Simulation summary

RbAgC2 (P4/mmm, #123), Cs_Rb center, 1-in-8 replacement by DD-PBE0 → calculated maximum bandgap in the neighbourhood of the Fermi energy 4.738 eV, calculated occupied-unoccupied gap 4.738 eV
BeCdZn2S4 (Cm), neutral Be vacancy (site 2 of 2), 32-atom cell by HSE06 hybrid DFT → calculated maximum bandgap in the neighbourhood of the Fermi energy 2.134 eV, calculated occupied-unoccupied gap 0.561 eV, net spin magnetic moment per cell 2 μB, largest on-site spin moment 0.400 μB
tetragonal PbTiO3, Mn_Ti center, 1-in-8 replacement by DD-RSH-CAM → calculated maximum bandgap in the neighbourhood of the Fermi energy 2.381 eV, calculated occupied-unoccupied gap 2.381 eV, net spin magnetic moment per cell 3 μB, largest on-site spin moment 2.981 μB
ordered GeS0.375Se0.625 (Pm, #6), Sb_S center (site 2 of 3), 1-in-6 replacement by HSE06 hybrid DFT → calculated maximum bandgap in the neighbourhood of the Fermi energy 0.240 eV, calculated occupied-unoccupied gap 0.000 eV
SrSnS2 (Cm, #8) by HSE06 hybrid DFT → calculated maximum bandgap in the neighbourhood of the Fermi energy 0.876 eV, calculated occupied-unoccupied gap 0.876 eV
Ga9Al6P3As11Te (P1, #1) by HSE06 hybrid DFT → calculated maximum bandgap in the neighbourhood of the Fermi energy 1.866 eV, calculated occupied-unoccupied gap 0.000 eV
Ca3NbN3 (Cmcm, #63) by HSE06 hybrid DFT → calculated maximum bandgap in the neighbourhood of the Fermi energy 1.224 eV, calculated occupied-unoccupied gap 1.224 eV
ordered Ga0.375Al0.625P (R3m, #160), neutral Al_P center (site 7 of 8), 48-atom supercell by HSE06 hybrid DFT → calculated maximum bandgap in the neighbourhood of the Fermi energy 0.686 eV, calculated occupied-unoccupied gap 0.000 eV
Li2AcBS4 (I-42m, #121), Sr_Ac center, 1-in-4 replacement by r2SCAN meta-GGA → calculated maximum bandgap in the neighbourhood of the Fermi energy 2.475 eV, calculated occupied-unoccupied gap 0.000 eV
ZrTiGe2O8 (P2, #3), Al_Ge center (site 1 of 2), 1-in-4 replacement by HSE06 hybrid DFT → calculated maximum bandgap in the neighbourhood of the Fermi energy 3.930 eV, calculated occupied-unoccupied gap 0.000 eV, net spin magnetic moment per cell 1 μB, largest on-site spin moment 0.160 μB
Sc4GaAl3N8 (Cm), P substituting for N (site 6 of 8), 1 in 24 by r2SCAN+D3(BJ)-ATM → calculated maximum bandgap in the neighbourhood of the Fermi energy 2.989 eV, calculated occupied-unoccupied gap 2.989 eV
rhombohedral perovskite LaAlO3 by HSE06 hybrid DFT → calculated maximum bandgap in the neighbourhood of the Fermi energy 5.316 eV, calculated occupied-unoccupied gap 5.316 eV; vs experimental value: band gap 5.6 eV (perovskite)
K2NaInBr4 (P2/m, #10), Mg_Na center, 1-in-4 replacement by r2SCAN meta-GGA → calculated maximum bandgap in the neighbourhood of the Fermi energy 2.810 eV, calculated occupied-unoccupied gap 0.000 eV
W3S4Te2 (Cm, #8) by LC-ωPBE → calculated maximum bandgap in the neighbourhood of the Fermi energy 5.155 eV, calculated occupied-unoccupied gap 5.155 eV
CaPS3 (R-3, #148), neutral P_S center, 40-atom supercell by RS-DDH (remark: doubtful) → calculated maximum bandgap in the neighbourhood of the Fermi energy 1.954 eV
MgCd7S4Se4 (P1, #1), neutral Cd_i center, 32-atom supercell by B3PW91 (remark: doubtful: the run may have ended in a false, metastable or unconverged electronic or spin state) → calculated maximum bandgap in the neighbourhood of the Fermi energy 1.075 eV, calculated occupied-unoccupied gap 0.000 eV
chalcopyrite CuGaS2 by HSE06 hybrid DFT → calculated maximum bandgap in the neighbourhood of the Fermi energy 2.148 eV, calculated occupied-unoccupied gap 2.148 eV; vs experimental value: band gap 2.43 eV (chalcopyrite, direct)
tetragonal BaWO4, Ru_W center, 1-in-4 replacement by HSE06 hybrid DFT (remark: doubtful) → calculated maximum bandgap in the neighbourhood of the Fermi energy 2.533 eV
InAl3PAs3 (Pmm2), Pb substituting for In, 1 in 4 by r2SCAN+rVV10 → calculated maximum bandgap in the neighbourhood of the Fermi energy 0.769 eV, calculated occupied-unoccupied gap 0.000 eV
Ga5Al3P3As5 (P3m1, #156), neutral Ga_Al center (next to 3 As and 1 P), 48-atom supercell by DD-r2SCANH → calculated maximum bandgap in the neighbourhood of the Fermi energy 1.880 eV, calculated occupied-unoccupied gap 1.880 eV
Ag2CoAlF7 (Imma) by HSE06 hybrid DFT → calculated maximum bandgap in the neighbourhood of the Fermi energy 3.139 eV, calculated occupied-unoccupied gap 3.139 eV, largest on-site spin moment 2.731 μB
MgPb2Se3 (P-3m1, #164) by DFT-LDA → calculated maximum bandgap in the neighbourhood of the Fermi energy 0.266 eV, calculated occupied-unoccupied gap 0.266 eV
Pb3Sn3S2Se4 (P-3m1, #164), Sb_Sn center (site 1 of 2), 1-in-12 replacement by HSE06 hybrid DFT → calculated maximum bandgap in the neighbourhood of the Fermi energy 0.331 eV, calculated occupied-unoccupied gap 0.000 eV
As2SSe2 (P-1, #2) by HSE06+D3(BJ) → calculated maximum bandgap in the neighbourhood of the Fermi energy 1.020 eV, calculated occupied-unoccupied gap 1.020 eV; vs experimental value: As2SSe2 (amorphous): optical gap 1.94 eV
CaGa2As2 (P6_3/mmc, #194), Bi_As center, x_Bi = 3.57% by Hartree-Fock → calculated maximum bandgap in the neighbourhood of the Fermi energy 5.292 eV, calculated occupied-unoccupied gap 5.292 eV
BaSrNCl (R3m, #160) by TASK → calculated maximum bandgap in the neighbourhood of the Fermi energy 2.683 eV, calculated occupied-unoccupied gap 2.683 eV
GeS2-II by evGW0@r2SCAN → calculated maximum bandgap in the neighbourhood of the Fermi energy 3.998 eV, calculated occupied-unoccupied gap 3.998 eV; vs experimental value: GeS2 (phase not stated): band gap 3.4 eV
ordered Rb2S0.5Se0.5 (R-3m, #166), Ba_Rb center (10-fold site), 1-in-16 replacement by r2SCAN+D3(BJ)-ATM (remark: doubtful: the moment doesn't fit the electron count, so bands are partly filled on this k-mesh) → calculated maximum bandgap in the neighbourhood of the Fermi energy 1.990 eV, calculated occupied-unoccupied gap 0.000 eV
Tl2PtCl4Br2 (I4/mmm), Bi substituting for Pt, 1 in 4 by HSE06 hybrid DFT (remark: doubtful: a missing or small moment may come from starting with too little spin, or none) → calculated maximum bandgap in the neighbourhood of the Fermi energy 1.894 eV, calculated occupied-unoccupied gap 0.000 eV
cotunnite-type SnCl2, Bi_Sn center, x_Bi = 12.5% by r2SCAN+rVV10 → calculated maximum bandgap in the neighbourhood of the Fermi energy 1.469 eV, calculated occupied-unoccupied gap 1.131 eV; vs experimental value: undoped SnCl2 (Pnma): band gap 3.9 eV (300 K, diffuse reflectance)
AuAgF6 (P312, #149), Cd_Ag center, 1-in-6 replacement by r2SCAN+D3(BJ)-ATM → calculated maximum bandgap in the neighbourhood of the Fermi energy 0.549 eV, calculated occupied-unoccupied gap 0.000 eV
BiSbOS2 (Cmme, #67) by HSE06+D3(BJ) → calculated maximum bandgap in the neighbourhood of the Fermi energy 0.402 eV, calculated occupied-unoccupied gap 0.402 eV